Calculated properties

Within PBE, HfW2N3 [P-3m1] (at 8 GPa) is found to have a cell volume per atom of 10 Å3/atom.

Within LDA, sphalerite (zinc sulphide) is found to have a cell volume per atom of 19 Å3/atom. In experiments on ZnS (F-43m), the volume is 19.09 Å³/atom (diffraction).

antimony arsenide (SbAs) [R3m, #160] was studied in SevenNet-l3i5 (machine-learned potential), where its cell volume per atom equals 27 Å3/atom. In experiments on SbAs (R-3m), the volume is 25.35 Å³/atom (diffraction).

Within PET-OMat-S (machine-learned potential), CuInSn [I4mm, #107] is found to have a cell volume per atom of 21 Å3/atom.